| compound | symmetry | system | method | remark | result | measured |
|---|---|---|---|---|---|---|
| InGaSSe | P3m1 | Pb substituting for Ga (next to 1 Ga and 3 S), 1 in 8 | PBE+D3(BJ) | doubtful: the moment doesn't fit the electron count, so bands are partly filled on this k-mesh | net spin moment of the cell 0.667 μB; largest spin moment on one atom 0.099 μB | - |
| orthorhombic ordered BaSi0.5Ge1.5 | C2221 | - | PET-OMat-S (machine-learned potential) | - | energy of formation -0.5 eV per atom | - |
| CoIrCl6 | - | In dopant on an Ir site in a sheet, 1 in every 4 substituted | WC | - | calculated widest gap near the Fermi level 0.934 eV; calculated gap between filled and empty levels 0.934 eV | - |
| tetragonal Ba2ZrSnO6 | P4/mmm | Cl dopant on an O site (next to 1 Sn and 1 Zr), 1 in every 24 substituted | HSE06+D3(BJ) | - | calculated widest gap near the Fermi level 4.029 eV; calculated gap between filled and empty levels 0.000 eV | undoped BaZr0.5Sn0.5O3 (alloy, Pm-3m): band gap = 4.2 eV (UV-vis diffuse reflectance at room temperature) |
| cadmoselite (cadmium selenide) | - | P dopant on a Se site, 1 in every 18 substituted | GGA-PBE | doubtful | net spin moment of the cell 0.161 μB; largest spin moment on one atom 0.050 μB | - |
| Li2TaNbO6 | R3 | neutral Nb vacancy, 40-atom cell | SCAN | - | net spin moment of the cell 5 μB; largest spin moment on one atom 0.868 μB | - |
| Si4Ge3C | P3m1 | - | GFN1-xTB (tight binding) | - | density of states within about 0.4 eV of the Fermi level 0.069 states/eV per atom; energy of mixing from SiC and SiGe in the P63mc structure 174.0 meV/atom | - |
| trigonal HgGeNAs | P3m1 | (11-20) slab, film 7.7 angstroms in thickness | PBEsol+D3(BJ) | - | electron affinity 4.3 eV | - |
| PdPt3 | Pm-3m | - | EAM (force field) | - | shear modulus (Hill average) 64.08 GPa; Young's modulus (Hill average) 178.8 GPa; highest zone-centre vibration of the computed cell 182.5 cm⁻¹; energy of mixing from Pt and Pd in the Fm-3m structure 2.102 meV/atom; Poisson's ratio (Hill average) 0.395; longitudinal speed of sound in a polycrystal 4.378 km/s | - |
| θ-CuGa2 | - | (001) slab, film 17.3 angstroms in thickness | GGA-PBE | - | density of states within about 0.2 eV of the Fermi level 0.373 states/eV per atom | - |
| cubic scandium mononitride | - | - | r2SCAN meta-GGA | - | volume 11 Å³ per atom | volume = 10.94 Å³/atom (diffraction) |
| hexagonal Hf3As2S3 | P-62m | neutral As-site vacancy, 24-atom cell, chemical potentials of the pure elements | GGA-PBEsol | - | defect formation energy 1.8 eV | - |
| BeZrB | - | (11-20) slab, film thickness ~8 Å, plane indexed on the ordered lattice, Ga replacing the outermost Be atoms | GGA-PBEsol | - | mean distance to the nearest neighbour 2.107 Å; height between the outermost atoms 7.710 Å; distance from a replaced site to the nearest atom of the rest of the film 2.109 Å | - |
| trigonal ordered WS0.5Se1.5 | P3m1 | neutral O at an interstitial site, calculated in a cell of 24 atoms | HSE06@PBE | - | calculated widest gap near the Fermi level 1.167 eV; calculated gap between filled and empty levels 1.167 eV | - |
| monoclinic rhodium silicide | P21/c | - | GGA-PBE | - | density of states within about 0.4 eV of the Fermi level 0.155 states/eV per atom | - |
| rhombohedral ordered Ga0.25Al0.75Sb | R3m | - | GGA-PBEsol | - | volume 29 Å³ per atom | - |